r2SCAN meta-GGA run on monoclinic Ca₂MnNbO₆ in P2₁/c finished: largest spin moment on one atom = 3.700 μB
GGA-PBEsol run on orthorhombic Cd₃Zn₅ in Pmm2, pressure: 3 GPa finished: density of states within about 0.2 eV of the Fermi level = 0.252 states/eV per atom
RPBE run on orthorhombic FePtNi₂ in Pmma, [100] axis strained uniaxially by +2.4% finished: net moment = 1.2 μB/atom
DFT-LDA run on orthorhombic NaRb₃H₄ in Pmmm, [010] axis strained uniaxially by +1% finished: volume = 22 Å³/atom
r2SCAN meta-GGA run on rhombohedral Li₂TaNbO₆ in R-3 finished: mean electron mass = 0.63 m_e
r2SCAN meta-GGA run on monoclinic MoO₂Br₂ in Cc, [001], [010] shear strain component = +3% finished: hole mass (harmonic mean over directions) = 1.406 m_e
GGA-PBEsol run on L12 Fe₃Ni in Pm-3m finished: density of states within about 0.2 eV of the Fermi level = 1.430 states/eV per atom, spin polarisation near the Fermi level = 19.28 %, largest spin moment on one atom = 1.779 μB
GGA-PBE run on monoclinic TaSi₄Ge₅ in Cm finished: energy of formation = 0.3 eV/atom
PET-OMAD-S (machine-learned potential) run on rh-In₂O₃, biaxial ε_∥ = +2%, (0001) plane (remark: without LO-TO splitting) finished: top optical phonon = 561 cm-1; vs expt.: In2O3 (R-3c): highest zone-centre phonon 590 cm⁻¹ (the highest Raman-active mode, of Eg symmetry, at room temperature, by Raman scattering, on a powder)
GW (G0W0@PBEsol) run on CdZn2S3 in P3m1, +2.4% biaxial strain in the (0001) plane, other dimensions held finished: calculated band gap = 2.1 eV
PET-MAD-S 1.6 (machine-learned potential) run on tetragonal Pb₂ZnSn₂Te₅ in P4mm (remark: without LO-TO splitting) finished: top optical phonon = 152 cm-1
GGA-PBE run on MnBi₂Te₄, two-dimensional structure finished: ionization energy = 4.8 eV
HSE06@PBE run on orthorhombic HfZr₃O₈ in Amm2, biaxial ε_∥ = -0.5%, (010) plane finished: calculated band gap = 6.2 eV
SevenNet-l3i5 (machine-learned potential) run on rhombohedral GeTe, pressure: 4.5 GPa finished: lowest optical phonon at the zone centre (negative if imaginary) = 43.16 cm⁻¹
EAM (force field) run on Fe5Co4Pd in P4/mmm (remark: doubtful: it relaxed to a cell whose proportions differ from the given one's by over 8%) finished: volume = 12 Å³/atom
HSE06@PBE run on W2SeTe3 in P-3m1, at 4 GPa (remark: doubtful: the step to a band edge, which was taken from another method's bands, may not hold here) finished: calculated smallest direct gap = 1.232 eV
PET-OMAD-S (machine-learned potential) run on tetragonal SnPbSeTe in P4/mmm, [001] axis strained uniaxially by -1.5% finished: volume = 30 Å³/atom
GGA-PBE run on hexagonal Zr₃C₂ in P6₃/mmc finished: density = 6.214 g/cm³, mean distance to the nearest neighbour = 2.275 Å, lattice constant a = 3.327 Å, lattice constant c = 16.60 Å, mean distance from the Zr site to its first shell of neighbours = 2.316 Å
HSE06 hybrid DFT run on HfS₂, two-dimensional structure, cell parameters taken from HfSe₂ finished: electron affinity = 4.7 eV
GFN1-xTB (tight binding) run on osbornite (TiN), [111] axis strained uniaxially by +1.5% (remark: without LO-TO splitting) finished: top optical phonon = 278 cm-1
PBE+U run on Na4CrFe3O8 in P-1 finished: energy of formation = -1.9 eV/atom
GGA-PBEsol run on orthorhombic NaLaZr₂O₆ in Imm2, [010] axis strained uniaxially by +2% finished: calculated band gap = 3.8 eV
rSCAN run on hexagonal LiCaP in P-62m, biaxial ε_∥ = -1%, (0001) plane finished: hole mass (harmonic mean over directions) = 0.351 m_e
DFT-LDA run on monoclinic W₆C₅ in C2/m, [100] axis strained uniaxially by +1.5% finished: density of states within about 0.4 eV of the Fermi level = 0.346 states/eV per atom, uniaxial stress, positive in tension = 7.831 GPa